First-principles data

According to GGA-PBEsol, ZnSnH₆ (#166) (external pressure of 20 GPa) has a mean density of states in a window of roughly ±0.2 eV centred on EF of 0.149 states/eV per atom.
According to r²SCAN, ordered Sc₀.₅In₀.₅N (#166) has a CBM effective mass of 0.72 m0.
According to GGA-PBEsol, rutile-type CaBr₂ (-1% [110] uniaxial strain) has an orientationally averaged electronic relative permittivity εr,∞ of 3.258 and a zero-frequency electronic refractive index (directional average) of 1.805.
At the mBJ level, Ba₂SrTi₃O₉ (#38) shows a CBM effective mass of 0.91 m0.
According to GGA-PBEsol, Sr₂AlTaO₆ (#87) has a mean atomic volume of 12 Å³ per atom.
According to GGA-PBE, corundum-type V2O3 (R-3c) has a heat of formation of -2.3 eV per atom. Experimentally, it has a formation enthalpy of -1219.4 kJ/mol (298 K).
According to RPBE, beta-NaFeO2-type MgSiN₂ (biaxial ε∥ = -1%, (010) plane) has a directionally averaged hole effective mass (harmonic mean) of 1.429 m0.
At the PET-MAD-S 1.6 (machine-learned potential) level, Na2TiCrO6 (P4/mmm) shows an elastic constant C44 of 76.75 GPa, a Voigt-Reuss-Hill Poisson ratio ν_VRH of 0.261, a polycrystalline longitudinal sound velocity of 9.088 km s⁻¹, a vt (polycrystal) of 5.171 km s⁻¹ and a ΘD (elastic) of 778.5 K.
At the r2SCAN+D3(BJ) level, TaWS₂Se₂ (#156) (biaxial ε∥ = +1%, (0001) plane) shows a strain along the (0001) plane normal of -0.282 %.
At the GGA-PBEsol level, K₃NbO₈ (#121) (biaxial ε∥ = -2%, (110) plane) shows a CBM effective mass of 2.13 m0.
According to PET-OMAD-S+D3(BJ) (machine-learned potential), MgCdPI (#156) (biaxial ε∥ = -0.5%, (0001) plane) (remark: without LO-TO splitting) has a highest Γ-point phonon frequency of 399 1/cm.
According to GGA-PBE, sulvanite-type Cu3TaS4 (P-43m) has a crystal density of 4.840 g/cc, a mean nearest-neighbour distance of 2.341 Å, a cell length a of 5.556 Å and an average nearest-neighbor distance at the 4-coordinate S site of 2.363 Å. Measurements on it find a = 5.514 Å (powder).